First-principles data

compound; space group; case; theory; remark; largest spin moment on one atom [μB]; measured
ilmenite-type MnO₃Sn; R3̄; -; PBE+U; not the ground state; 4.515; -
CrLiO₂; C2/m; -; LDA+U; -; 2.829; CrLiO2 (R-3m): ordered moment = 2.68 μB (for Cr, give or take 0.13)
Cr₂F₅; C2/c; -; PBE; -; 3.646; ordered moment = 2.66 μB (for Cr, 2 K, neutron powder diffraction)
AlFe₂Mn; R3̄m; biaxial ε_∥ = +2%, (112̄0) plane; WC; -; 2.059; -
Cl₂Co; P3̄m1; with the lattice vectors of CoBr₂; HSE06; -; 2.696; unstrained Cl2Co (rhombohedral, R-3m): ordered moment = 3.1 μB (for Co, neutron diffraction)
Cl₂Fe; C2/m; -; PBE; not the ground state; 3.368; Cl2Fe (hexagonal, R-3m): ordered moment = 4.4 μB (for Fe, neutron diffraction)
cubic perovskite MnO₃Sr; -; -; r2SCAN; not the ground state; 2.707; ordered moment = 2.6 μB (cubic perovskite, for Mn)
Hf₂MoO₈Zr; Amm2; -; PBE; doubtful: differences from other cells or methods may come from unequal k-meshes, smearings or other settings; 1.140; -